DFT results

Zn3In in Pm-3m | DFT (LDA) | volume per atom: 15.9 Å³/atom
NbTiN$_{2}$ in P2/m | DFT (LDA) | volume per atom: 9.7 Å³/atom
Ru$_{4}$Mn$_{2}$MoZr in R-3m, (0001) plane strained biaxially by +0.75% | DFT-PBEsol | volume per atom: 14.6 Å³/atom
PdLi$_{2}$O$_{2}$ in Immm | SevenNet-l3i5 (machine-learned potential) | volume per atom: 10.8 Å³/atom; vs measured: volume = 10.41 Å³/atom (diffraction)
SbNbSe$_{4}$ in P-6m2 | rVV10 | volume per atom: 25.1 Å³/atom
rhombohedral AlLaO$_{3}$, [0001] axis strained uniaxially by +3% | vdW-DF | volume per atom: 11.8 Å³/atom; vs measured: unstrained AlLaO3 (R-3c): volume = 11.05 Å³/atom (diffraction)
B2 AgMg | EAM (force field) | volume per atom: 19.7 Å³/atom; vs measured: volume = 18.16 Å³/atom (diffraction)
ZnSnO$_{2}$ in P4mm, 1.5 GPa | DFT (LDA) | volume per atom: 15.0 Å³/atom
AlIn$_{5}$P$_{6}$ in P-4m2 | DFT-PBE | volume per atom: 25.4 Å³/atom
Zr2Ti2VN5 in R-3m, +1.6% biaxial strain in the (0001) plane | DFT-PBE | volume per atom: 10.7 Å³/atom
FeS in Fm-3m | DFT-PBEsol (remark: not the ground state) | volume per atom: 13.3 Å³/atom; vs measured: FeS (P-62c): volume = 15.10 Å³/atom (diffraction)
BaFeF4 in Cmc21, spins alternating (001) planes | WC | volume per atom: 14.9 Å³/atom; vs measured: BaFeF4 (Cmc21): volume = 15.33 Å³/atom (diffraction)
ordered Ta$_{0.5}$Nb$_{0.5}$Se$_{4}$ in P422, (001) plane strained biaxially by +0.8% | PET-OMAD-S (machine-learned potential) | volume per atom: 22.3 Å³/atom
LaPtIn in P-62m | r2SCAN+SOC | volume per atom: 23.9 Å³/atom
CrMg$_{2}$SeO$_{8}$ in Amm2 | DFT-PBEsol | volume per atom: 12.1 Å³/atom
Al$_{6}$NbTi in P4/mmm | DFT-PBE | volume per atom: 16.0 Å³/atom
ordered Ge$_{0.1}$Si$_{0.9}$ in I-4m2, [100] axis strained uniaxially by +1.6% | SevenNet-l3i5 (machine-learned potential) | volume per atom: 20.9 Å³/atom
Fe$_{4}$RuB$_{2}$Si in I4/mcm | DFT-PBE | volume per atom: 10.2 Å³/atom
δ3-MoN, (0001) plane strained biaxially by +0.5% | MACE-MPA-0 (machine-learned potential) | volume per atom: 10.0 Å³/atom; vs measured: unstrained MoN (P63mc): volume = 10.01 Å³/atom (diffraction)
Mg$_{2}$GeSiO$_{6}$ in R3, R3-ordered, unlike-pair fraction 75% | MACE-MPA-0 (machine-learned potential) | volume per atom: 9.5 Å³/atom
Y$_{2}$SmO$_{4}$Cl in P4/mmm | SevenNet-0 (machine-learned potential) | volume per atom: 17.6 Å³/atom
VCuMgO$_{4}$ in Cmcm | PBE+U | volume per atom: 11.4 Å³/atom
Y2In2AlN5 in Imm2, at 6 GPa | DFT-PBE | volume per atom: 12.5 Å³/atom
AlTaB$_{4}$ in Pmmm | MACE-MPA-0 (machine-learned potential) | volume per atom: 8.9 Å³/atom
10H-ZnS, P63mc before relaxation | PET-OMat-S (machine-learned potential) | volume per atom: 20.2 Å³/atom; vs measured: volume = 19.76 Å³/atom (10-layer polytype, diffraction)
rhombohedral Ni$_{3}$Se$_{2}$ in R32, (0001) plane strained biaxially by -1% | DFT-PBE | volume per atom: 15.1 Å³/atom; vs measured: unstrained Ni3Se2 (R32): volume = 15.21 Å³/atom (diffraction)
orthorhombic ZnSiN2 in Pna21 | MACE-MPA-0 (machine-learned potential) | volume per atom: 10.6 Å³/atom
YTiO$_{3}$ in P3m1 | SevenNet-0 (machine-learned potential) (remark: doubtful: it relaxed to a cell whose proportions differ from the given one's by over 8%) | volume per atom: 13.0 Å³/atom; vs measured: YTiO3 (Pnma): volume = 11.55 Å³/atom (293 K, diffraction)
Na$_{2}$Cs$_{2}$OBr$_{2}$ in I4/mmm | PBE+D3(BJ) | volume per atom: 36.1 Å³/atom
Al$_{4}$NAsSb$_{2}$ in R3m | MACE-MPA-0 (machine-learned potential) | volume per atom: 22.8 Å³/atom
Ga$_{3}$TiN$_{4}$ in Pm-3m | GFN1-xTB (tight binding) | volume per atom: 10.0 Å³/atom
ordered Sn$_{0.25}$Ge$_{0.75}$Se in Cmmm | PET-OMat-S (machine-learned potential) | volume per atom: 24.0 Å³/atom